DFT results

HSE06 gives Rb incorporated on the K sublattice in potassium hafnium hydride K₂HfH₆ [P6̄2m] (with 25% rubidium) a calculated largest Eg near the Fermi energy of 4.799 eV and a calculated occupied-unoccupied gap of 4.799 eV.
HSE06 predicts that FePS [No. 14] (remark: doubtful: the k-points may have missed a band edge, or a crossing of bands) has a calculated largest Eg near the Fermi energy of 1.386 eV and a calculated occupied-unoccupied gap of 1.386 eV. In experiments on it, the band gap is 0.25 eV (arsenopyrite type, ceramic, thermal gap, from resistivity above 500 K, resistivity vs temperature).
r2SCAN+D3(BJ) predicts that a substitutional Au impurity at the Hg site (Au_Hg) in Ag₂HgSiSe₂Te₂ [No. 5] (substituted fraction x = 1/4) has a calculated largest Eg near the Fermi energy of 0.390 eV and a calculated occupied-unoccupied gap of 0.000 eV.
rVV10 gives ScGeSb₃Te₇ [No. 156] a calculated largest Eg near the Fermi energy of 0.315 eV and a calculated occupied-unoccupied gap of 0.315 eV.
r2SCAN predicts that Mg2In3GaO8 [R-3m] has a calculated largest Eg near the Fermi energy of 2.671 eV and a calculated occupied-unoccupied gap of 2.671 eV.
HSE06 gives SbTaO₄ [No. 52] a calculated largest Eg near the Fermi energy of 4.176 eV and a calculated occupied-unoccupied gap of 4.176 eV. Measurements on SbTaO4 (Pna21) find a band gap of 3.7 eV (powder, diffuse reflectance).
HSE06 gives a neutral H vacancy (V_H) in HCrO₂ [No. 9] (32-atom simulation cell) a calculated largest Eg near the Fermi energy of 2.644 eV, a calculated occupied-unoccupied gap of 1.261 eV, a net magnetic moment of the simulation cell (spin only) of 1 μB and a largest on-site spin moment of 2.860 μB. In experiments on HCrO2 (phase not stated), the optical gap is 3.0 eV (n-type inner layer of passive film on Cr, pH 8.5 buffer, photocurrent spectroscopy).
HSE06 predicts that a substitutional Ge impurity at the P site (Ge_P) (next to 2 Al and 2 Ga) in Ga₄Al₃P₂As₅ [No. 1] (substituted fraction x = 1/4) has a calculated largest Eg near the Fermi energy of 1.712 eV and a calculated occupied-unoccupied gap of 0.000 eV.